ordered Si$_{0.5}$Ge$_{0.5}$ in Ama2, #40, -1% strain applied along the [010] axis / GFN1-xTB (tight binding) / lowest optical phonon at the zone centre (negative if imaginary): 58.17 cm⁻¹
ordered ZnSe$_{0.25}$Te$_{0.75}$ in I$\bar{4}$2m, #121 / PET-MAD-S 1.6 (machine-learned potential) / formation energy: -0.65 eV per atom
MoReS4 in P-6m2 / rev-vdW-DF2 / volume: 17.7 Å³ per atom
Mg3Zn2O5 in R-3m, -4.5% biaxial strain in the (0001) plane, other dimensions held / DFT (r2SCAN) / hole mass (harmonic mean over directions): 1.182 m_e
NbWMo2S8 in P3m1, +1.5% biaxial strain in the (0001) plane / PBE+D3(BJ) / strain normal to the (0001) plane: -0.432 %
Zr$_{2}$NbCN$_{2}$ in Pm, #6 / DFT-PBE / theoretical band gap: 0.00 eV
Hf2Ag in I4/mmm / DFT-PBE / volume: 20.8 Å³ per atom
ScGaAlN$_{3}$ in P3m1, #156 / DFT (LDA) / theoretical band gap: 1.24 eV
ordered AlP$_{0.5}$As$_{0.5}$ in R3m, #160, +1.5% (0001) biaxial strain / DFT (r2SCAN) / volume: 22.2 Å³ per atom
Pb3ZrTi2O9 in Pmm2 / LDA+U / theoretical smallest direct gap: 2.769 eV
SbVSe$_{4}$ in P$\bar{6}$m2, #187 / PBE+D3(BJ) / volume: 22.3 Å³ per atom
NaCrO$_{2}$ in C2/m, #12, +3% strain applied along the [001] axis / revPBE / largest spin moment on one atom: 2.334 μB
Ge7Si3 in R3m, +3% biaxial strain in the (0001) plane, other dimensions held / PET-MAD-S 1.6 (machine-learned potential) / energy relative to the unstrained cell: 20.20 meV/atom / mean in-plane stress, positive in tension: 4.597 GPa
CsBe$_{2}$BO$_{3}$F$_{2}$ in R32, #155 / DFT-PBE / static dielectric constant: 5.3
ZnSeO$_{3}$ in Pbca, #61, +2.25% strain applied along the [100] axis / DFT-PBEsol / lattice constant a: 6.334 Å / lattice constant b: 11.85 Å / lattice constant c: 7.247 Å / density: 4.696 g/cm³ / mean distance to the nearest neighbour: 1.778 Å / shortest distance from Se to its first shell of neighbours: 1.715 Å [measured: ZnSeO3 (Pbca): a = 6.225, b = 11.976, c = 7.188 Å (diffraction, on the paper's own axes); unstrained ZnSeO3 (α): density 3.94 g/cm³]
beta-FeB in Pnma, #62, +1.6% (001) biaxial strain / DFT (r2SCAN) / density of states within about 0.2 eV of the Fermi level: 0.597 states/eV per atom / spin polarisation near the Fermi level: -39.08 % / largest spin moment on one atom: 1.993 μB [measured: unstrained FeB (Pnma): ordered moment 1.1 μB (for Fe, 4 K, magnetisation)]
Nb$_{2}$O$_{5}$ in Pmm2, #25, (010) biaxial strain, ε$_{∥}$ = +1.6%, ε$_{⊥}$ = 0 / PET-OMat-S (machine-learned potential) / energy relative to the unstrained cell: 9.728 meV/atom / mean in-plane stress, positive in tension: 7.080 GPa
Ag$_{2}$CoBi in Fm$\bar{3}$m, #225, in the unit cell of Ag$_{2}$CoSn / DFT-PBE / largest spin moment on one atom: 1.336 μB
ordered Cd$_{0.5}$Zn$_{0.5}$S in R3m, #160 / MACE-MPA-0 (machine-learned potential) / bulk modulus: 57 GPa
Fe$_{2}$Co$_{3}$Cu$_{3}$ in P4mm, #99 / DFT-PBEsol / formation energy: 0.09 eV per atom
LuPtSn in P$\bar{6}$2m, #189, +3% (0001) biaxial strain / DFT-PBEsol / density of states within about 0.2 eV of the Fermi level: 0.318 states/eV per atom
PbSnSTe in R3m, #160, +1.2% (0001) biaxial strain / HSE06@PBE / theoretical band gap: 0.22 eV
Al3NPAs in Imm2 / DFT-PBEsol / volume: 17.0 Å³ per atom
NbW$_{3}$CN$_{3}$ in P3m1, #156 / PET-MAD-S 1.6 (machine-learned potential) / shear modulus (Hill average): 138.6 GPa / Young's modulus (Hill average): 359.9 GPa / elastic constant C11: 478.4 GPa / elastic constant C12: 188.2 GPa / elastic constant C13: 181.4 GPa / elastic constant C33: 632.1 GPa